First-principles data

PBEsol on HSE06 bands+SOC predicts that Zn₂HfO₄ (C2/m) has a one-third of the trace of the electron mobility tensor at room temperature of 136.2 cm² V⁻¹ s⁻¹.

PBEsol on HSE06 bands+SOC predicts that herzenbergite (SnS) (biaxially strained by +3% in the (100) plane) has a one-third of the trace of the electron mobility tensor at room temperature of 147.7 cm² V⁻¹ s⁻¹, a 300 K electron mobility averaged within the strain plane of 156.9 cm² V⁻¹ s⁻¹, an electron mobility perpendicular to the strained plane at room temperature of 129.2 cm² V⁻¹ s⁻¹, an in-plane averaged hole mobility μ_h (strained plane, T = 300 K) of 20.02 cm² V⁻¹ s⁻¹ and a p-type carrier mobility at room temperature, perpendicular to the plane of applied strain of 32.14 cm² V⁻¹ s⁻¹. As measured, SnS (Pnma) has an electron mobility of 8.3 cm²/(V s) (polycrystal, n-type, grain-boundary scattering present). As measured, unstrained SnS (Pnma) has a hole mobility of 90 cm²/(V s) (295 K).

PBEsol on HSE06 bands+SOC gives InGa₂AlP₄ (P4̄2m) (biaxially strained by +1% in the (001) plane) a one-third of the trace of the electron mobility tensor at room temperature of 400.9 cm² V⁻¹ s⁻¹, a 300 K electron mobility averaged within the strain plane of 478.5 cm² V⁻¹ s⁻¹, an electron mobility perpendicular to the strained plane at room temperature of 245.6 cm² V⁻¹ s⁻¹, a μ_h (300 K, directional average) of 303.2 cm² V⁻¹ s⁻¹, an in-plane averaged hole mobility μ_h (strained plane, T = 300 K) of 245.7 cm² V⁻¹ s⁻¹ and a p-type carrier mobility at room temperature, perpendicular to the plane of applied strain of 418.2 cm² V⁻¹ s⁻¹.

PBEsol on HSE06 bands+SOC gives SiC (P42/mnm) (-0.8% biaxial strain in the (001) plane) a one-third of the trace of the electron mobility tensor at room temperature of 1672 cm² V⁻¹ s⁻¹ and a 300 K electron mobility averaged within the strain plane of 1869 cm² V⁻¹ s⁻¹. Experiment gives SiC (4H, P63mc) an electron mobility of 1000 cm²/(V s) (298 K, undoped).

PBEsol on HSE06 bands+SOC gives chalcopyrite-type ZnGeP₂ a one-third of the trace of the electron mobility tensor at room temperature of 387.2 cm² V⁻¹ s⁻¹, a basal-plane component of the electron mobility tensor at room temperature of 334.8 cm² V⁻¹ s⁻¹, an electron mobility parallel to c at room temperature of 492.2 cm² V⁻¹ s⁻¹, a μ_h (300 K, directional average) of 444.4 cm² V⁻¹ s⁻¹, a basal-plane hole mobility at room temperature of 415.1 cm² V⁻¹ s⁻¹ and a μ_h,c (300 K) of 502.9 cm² V⁻¹ s⁻¹. As measured, it has a hole mobility of 20 cm²/(V s) (chalcopyrite), a hole mobility of 20 cm²/(V s) (295 K) and a hole mobility of 20 cm²/(V s) (1e+13 carriers per cm³, p-type).

PBEsol on HSE06 bands+SOC gives ScAuO₂ (R3̄m) a one-third of the trace of the electron mobility tensor at room temperature of 116.6 cm² V⁻¹ s⁻¹, a basal-plane component of the electron mobility tensor at room temperature of 143.9 cm² V⁻¹ s⁻¹, an electron mobility parallel to c at room temperature of 61.82 cm² V⁻¹ s⁻¹, a 300 K electron mobility averaged within the strain plane of 143.9 cm² V⁻¹ s⁻¹, an electron mobility perpendicular to the strained plane at room temperature of 61.82 cm² V⁻¹ s⁻¹ and a μ_h (300 K, directional average) of 91.07 cm² V⁻¹ s⁻¹.

PBEsol on HSE06 bands+SOC predicts that HfSnS₄ (P3̄m1) has a one-third of the trace of the electron mobility tensor at room temperature of 54.42 cm² V⁻¹ s⁻¹, a basal-plane component of the electron mobility tensor at room temperature of 63.95 cm² V⁻¹ s⁻¹, an electron mobility parallel to c at room temperature of 35.37 cm² V⁻¹ s⁻¹, a 300 K electron mobility averaged within the strain plane of 63.95 cm² V⁻¹ s⁻¹, an electron mobility perpendicular to the strained plane at room temperature of 35.37 cm² V⁻¹ s⁻¹ and a μ_h (300 K, directional average) of 19.00 cm² V⁻¹ s⁻¹.

PBEsol on HSE06 bands+SOC predicts that Al4P2AsSb (Amm2) (-0.75% biaxial strain in the (001) plane) has a one-third of the trace of the electron mobility tensor at room temperature of 706.4 cm² V⁻¹ s⁻¹, a 300 K electron mobility averaged within the strain plane of 572.0 cm² V⁻¹ s⁻¹, an electron mobility perpendicular to the strained plane at room temperature of 975.1 cm² V⁻¹ s⁻¹, a μ_h (300 K, directional average) of 337.2 cm² V⁻¹ s⁻¹, an in-plane averaged hole mobility μ_h (strained plane, T = 300 K) of 411.2 cm² V⁻¹ s⁻¹ and a p-type carrier mobility at room temperature, perpendicular to the plane of applied strain of 189.3 cm² V⁻¹ s⁻¹.